First-principles data

## HgSnAsSb (I212121)
HSE06 results
remark: doubtful: it includes the strain energy of another functional's geometry
formation energy: -0.03 eV atom⁻¹

## Ba1 Cu1 Se3 Y1 (Cmcm)
r2SCAN results
lattice parameter a: 4.168 Å
b-axis length: 14.03 Å
length of lattice vector c: 10.65 Å
mass per unit volume: 5.618 g cm⁻³
mean nearest-neighbour (NN) spacing: 2.660 Å
shortest bond length from Se to its first coordination sphere: 2.453 Å

## Br1 Ga1 I2 (P-1), at 2 GPa
r²SCAN+D3(BJ) results
average volume per atom: 33.6 A^3/atom

## Al2 Mg2 Mn1 Ru1 (Cmmm)
optB86b-vdW results
net magnetic moment μ: 0.44 μB per atom

## Ca1 Cu1 Mg1 Si2 (I-4m2)
r2SCAN results
remark: without LO-TO splitting
highest Γ-point phonon frequency: 443 1/cm

## Al2 Mo1 Ni1 (Cmmm)
r2SCAN results
average volume per atom: 13.4 A^3/atom

## Al5 As2 Bi1 Se3 (Pmm2)
LDA results
formation energy: -0.52 eV atom⁻¹

## HfGe5N8 (I-4)
MS-PBEl results
calculated bandgap: 1.62 eV

## Al1 Hg1 Sc2 (Fm-3m)
r2SCAN results
mass per unit volume: 6.400 g cm⁻³
mean nearest-neighbour (NN) spacing: 2.991 Å
lattice parameter a: 6.907 Å
avg. NN distance at the Hg site (8 neighbors): 2.991 Å

## Ag1 Bi1 O2 (P21/m)
mBEEF results
formation energy: -0.88 eV atom⁻¹

## Mo1 Pt1 W2 (P4/mmm)
PET-OMAD-S (machine-learned potential) results
formation energy: -0.03 eV atom⁻¹

## Cu1 La1 Pd1 Zn1 (R3m), -3.6% biaxial strain in the (11-20) plane, other dimensions held
PBEsol results
density of electronic states g(E) within roughly 0.2 eV on either side of the Fermi level: 0.551 states/eV per atom
average Fermi velocity: 5.016 10⁵ m/s
mean in-plane stress σ∥ (positive = tensile): -7.901 GPa

## Al2 As5 Ga1 In2 (R3m)
r2SCAN results
directional harmonic mean hole mass ⟨1/mh*⟩⁻¹: 0.143 m_e

## NbIrSi (F-43m)
PBEsol results
remark: doubtful
static dielectric constant ε0: 29.6

## K2 O2 Pd1 (Cmc21)
PBEsol results
bulk modulus: 59 GPa

## S1 Zn1 (P63mc), +1% uniaxial strain along [1-100]
r²SCAN+D3(BJ)-ATM results
average volume per atom: 19.4 A^3/atom
experimental value: unstrained S1 Zn1 (16-layer polytype, P63mc): volume 19.78 Å³/atom (diffraction)

## ordered Hf0.25Zr0.75C (I4/mmm)
SG4 results
density of electronic states g(E) within roughly 0.2 eV on either side of the Fermi level: 0.144 states/eV per atom

## Zr4LiCu (Cmmm)
PET-OMat-S (machine-learned potential) results
formation energy: 0.00 eV atom⁻¹

## As1 Pd5 Zn1 (P4/mmm), on the lattice of MgPd5As
MACE-MPA-0 (machine-learned potential) results
remark: without LO-TO splitting
highest Γ-point phonon frequency: 204 1/cm

## C6 Si3 Ta2 Ti1 (P3m1)
optB86b-vdW results
density of electronic states g(E) within roughly 0.4 eV on either side of the Fermi level: 0.314 states/eV per atom

## ZnGe2O5 (C2/c)
HSE06 results
calculated bandgap: 3.92 eV

## Hg1 Mg2 S1 Te2 (Imm2)
PBEsol results
remark: without LO-TO splitting
highest Γ-point phonon frequency: 323 1/cm

## ferroselite (FeSe2), at 2 GPa
r2SCAN results
lattice parameter a: 4.758 Å
b-axis length: 5.731 Å
length of lattice vector c: 3.564 Å
mass per unit volume: 7.307 g cm⁻³
mean nearest-neighbour (NN) spacing: 2.348 Å
shortest bond length from Fe to its first coordination sphere: 2.348 Å
experimental value: FeSe2 (Pnnm): a = 4.788, b = 5.778, c = 3.582 Å (198 K, diffraction, on the paper's own axes); FeSe2 (ferroselite, Pnnm) at ambient pressure: density 7.21 g/cm³

## Sr4PbTe5 (I4/m)
MACE-MPA-0 (machine-learned potential) results
average volume per atom: 37.4 A^3/atom